At the HSE06 level, Ti4Nb4Ta4CoCu3 in P-43m, no. 215 shows a maximum spin magnetic moment on a single atom of 1.869 Bohr magnetons.
At the optPBE-vdW level, Ag2RuBr6 in R-3, no. 148 shows a maximum spin magnetic moment on a single atom of 1.108 Bohr magnetons.
At the HSE06 level, BaSrMnZn2As2O2 in I4mm shows a maximum spin magnetic moment on a single atom of 4.460 Bohr magnetons.
At the rVV10+SOC level, RuF2Cl2 in Cmmm (remark: not the ground state) shows a maximum spin magnetic moment on a single atom of 1.475 Bohr magnetons and a highest atom-resolved orbital moment mL in absolute value of 0.032 Bohr magnetons.
According to HSE03, CoCuO4 in I41md, no. 109 (at 12 GPa) has a maximum spin magnetic moment on a single atom of 0.873 Bohr magnetons.
At the PBEsol+SOC level, B19 TiAu martensite (-1.5% uniaxial strain along [010]) (remark: doubtful: the result may owe much to the strain of another method's geometry) shows a maximum spin magnetic moment on a single atom of 0.623 Bohr magnetons. In the lab, unstrained TiAu (orthorhombic Pmma) shows an ordered moment of 0.15 μB (for Ti, neutron diffraction).
According to PBEsol+SOC, Mn2HfWO8 in Cmmm has a maximum spin magnetic moment on a single atom of 3.569 Bohr magnetons and a highest atom-resolved orbital moment mL in absolute value of 0.036 Bohr magnetons.
According to TASK, Cd3MnS3Se in Amm2, no. 38 (+2% biaxial strain in the (001) plane) has a maximum spin magnetic moment on a single atom of 4.450 Bohr magnetons.
At the HSE06 level, FeOCl in P2/c, no. 13 (on the lattice of FeOBr) shows a maximum spin magnetic moment on a single atom of 4.131 Bohr magnetons.
At the r2SCAN level, LiLa2FeO6 in R-3, no. 148 (remark: not the ground state) shows a maximum spin magnetic moment on a single atom of 2.461 Bohr magnetons.
At the TM level, NiSeO3 in Pnma, no. 62 (-4.5% biaxial strain in the (001) plane) (remark: not the ground state) shows a maximum spin magnetic moment on a single atom of 1.650 Bohr magnetons. As measured, unstrained NiSeO3 (perovskite, Pnma) has an ordered moment of 2.11 μB (for Ni, 2.3 K, neutron powder diffraction).
According to r2SCAN, CuMn2Se4 in Fd-3m, no. 227 (spins up-up-down-down) has a maximum spin magnetic moment on a single atom of 3.720 Bohr magnetons.
According to PBEsol, Cs2MnF5 in P4/mmm, no. 123 (+1% biaxial strain in the (001) plane) (remark: not the ground state) has a maximum spin magnetic moment on a single atom of 3.644 Bohr magnetons, a magnetocrystalline anisotropy K per atom (K > 0 for an easy axis) of 0.131 meV/atom, a Ku of 0.979 MJ/m³, an orbital magnetic moment of the most magnetic element of -0.033 Bohr magnetons, a strain energy of 0.015 meV/atom and an average in-plane stress (σxx + σyy)/2 (tensile > 0) of 0.349 GPa.
At the PBEsol level, BaPbUCoO6 in I-4m2, no. 119 shows a maximum spin magnetic moment on a single atom of 0.934 Bohr magnetons.
According to r2SCAN, elpasolite Cs2KTbCl6 has a maximum spin magnetic moment on a single atom of 5.807 Bohr magnetons.
At the HSEsol level, Ti4MnSe8 in R-3m shows a maximum spin magnetic moment on a single atom of 4.376 Bohr magnetons.